r²SCAN-L run on InCuPd6 in #123 finished: density of electronic states g(E) within roughly 0.4 eV on either side of the Fermi level = 0.872 states/eV per atom
HSE06 run on Sn2PbCaO6 in #38 finished: ΔE_f = -1.76 eV atom⁻¹
HSE06 run on GaNiTlF6(11-20) surface in #149, slab thickness = 7.8 Å finished: IP = 8.36 eV
PET-OMat-S (machine-learned potential) run on Hf2KCsTe4 in #6 finished: mean atomic volume = 33.4 Å3/atom
BEEF-vdW run on NdB3O6 in C2/c finished: total magnetic moment per atom = 0.30 μB/atom
r2SCAN run on Ni4PdSc in #216, neutral palladium antisite on the nickel site, 24-atom supercell, referenced to the pure elements finished: ΔE_f = 0.05 eV
SCAN+rVV10 run on CdZnSe2 in C2 finished: calculated largest energy gap near the Fermi level = 1.185 eV, calculated occupied-unoccupied gap = 1.185 eV [observed: CdZnSe2 (alloy, F-43m): band gap = 2.1 eV (experimental value quoted from Adachi's 2009 compilation)]
r2SCAN run on TiV3 in Cmcm, (010) surface, 8.6 Å film finished: WF = 4.69 eV
r²SCAN+rVV10 run on Ni6PdPt in #123, cobalt atom occupying a palladium lattice site, substitution level 1/4 (remark: doubtful: it includes the strain energy of another functional's geometry) finished: ΔE_sub = -0.06 eV
optB86b-vdW run on Sn2Ca7GeN2 in #65 finished: density of electronic states g(E) within roughly 0.4 eV on either side of the Fermi level = 0.207 states/eV per atom
MS1 run on TlMnAlF6 in P312 finished: largest single-site spin moment (m_max) = 4.629 Bohr magnetons
WC run on cubic TiSrO3, platinum atom occupying a titanium lattice site, substitution level 1/8 (remark: doubtful: it includes the strain energy of another functional's geometry) finished: ΔE_sub = 8.34 eV
PBEsol run on MnCoPt2Pd2Ni10 in I4/mmm finished: mean atomic volume = 11.7 Å3/atom
HSE06 run on Al2InScN4 in #25, neutral vacancy on the nitrogen sublattice (site 1 of 4), 32-atom supercell, referenced to the pure elements (remark: doubtful: it includes the strain energy of another functional's geometry) finished: ΔE_f = 3.57 eV
r2SCAN run on Hf3NbC2Si2 in P3m1, neutral Nb-on-Hf antisite (site 1 of 3), 32-atom cell finished: average outward breathing displacement of the defect's nearest neighbours = -0.001 Å, largest atomic shift in the host crystal = 0.124 Å
LDA run on Ti3Zr2Hf2N7 in #160, lead atom occupying a titanium lattice site (site 3 of 3), doped with 16.7% lead finished: density of electronic states g(E) within roughly 0.4 eV on either side of the Fermi level = 0.317 states/eV per atom
r2SCAN run on HgZnBeCdTe4 in #82 finished: mean atomic volume = 29.8 Å3/atom
PBEsol run on MoHfBa2O6 in #225 finished: density of electronic states g(E) within roughly 0.4 eV on either side of the Fermi level = 0.452 states/eV per atom, spin polarization near the Fermi level = 9.19 %, largest single-site spin moment (m_max) = 0.169 Bohr magnetons
BEEF-vdW run on CoHfSi(0 0 1) surface in #62, slab thickness = 3.5 Å (remark: doubtful: it includes the strain energy of another functional's geometry) finished: E_surf = 2.49 J/m^2
BEEF-vdW run on PtCs4O4, (010) film, thickness: approx. 13 Å, indexing: ordered cell finished: density of electronic states g(E) within roughly 0.2 eV on either side of the Fermi level = 1.249 states/eV per atom
MS-PBEl run on NaBC in #187, germanium atom occupying a boron lattice site, substitution level 1/12 (remark: doubtful: it includes the strain energy of another functional's geometry) finished: ΔE_sub = 2.76 eV
r²SCAN+rVV10 run on Zr2NbPt9 in P4/mmm, Zn substituting for Pt (site 2 of 4), 1 in 18 (remark: doubtful: the average over energy may be far from the value at the Fermi level itself, and can even change the other way) finished: density of electronic states g(E) within roughly 0.4 eV on either side of the Fermi level = 0.747 states/eV per atom
GW (G₀W₀@r²SCAN) run on tetragonal GeS2 in I-42d, neutral Ge interstitial, 30-atom cell finished: calculated largest energy gap near the Fermi level = 2.729 eV, calculated occupied-unoccupied gap = 2.729 eV [observed: undoped GeS2 (amorphous): optical gap = 3.2 eV (298 K, approximate)]
HSE06 run on Al5Mo in #182, lithium atom occupying an aluminum lattice site (site 2 of 3), doped with 10% lithium finished: density of electronic states g(E) within roughly 0.4 eV on either side of the Fermi level = 0.413 states/eV per atom
r²SCAN+SOC run on NbHf2TiC4 in #10 finished: density of electronic states g(E) within roughly 0.4 eV on either side of the Fermi level = 0.229 states/eV per atom
PBEsol+DMFT run on CoY3Te(0 1 0) surface in #11, slab thickness = 5.8 Å finished: maximum long-time d-shell magnetic moment in the paramagnetic phase = 0.106 Bohr magnetons, max. instantaneous d moment = 1.417 Bohr magnetons, quasi-particle mass in units of the bare band mass = 1.062
r2SCAN run on CuFeHf2 in #123 (remark: without LO-TO splitting) finished: top zone-centre optical mode = 198 1/cm
r2SCAN run on InCuAuHf, (110) film, thickness ≈ 9 Å, Ag substituted for the outermost Cu finished: density of electronic states g(E) within roughly 0.2 eV on either side of the Fermi level = 0.425 states/eV per atom
r2SCAN run on LiBC in #187 finished: mean atomic volume = 7.7 Å3/atom
HISS run on Sn3YLa4(1 0 1) surface in #140, slab thickness = 11.1 Å finished: calculated band gap = 0.00 eV
rVV10 run on Sn4HfS9Se in #8, sheet, 1-layer finished: E_vac − E_CBM = 5.86 eV
r2SCAN run on TaSc4P3N2 in #44 finished: ρ_calc = 5.242 g/cc, average distance from each atom to its closest neighbor = 2.381 Å, unit cell dimension a = 3.422 Å, unit-cell parameter b = 5.001 Å, cell parameter along the c axis = 17.83 Å, mean nearest-neighbour (NN) distance of nitrogen for a coordination number of 6 = 2.386 Å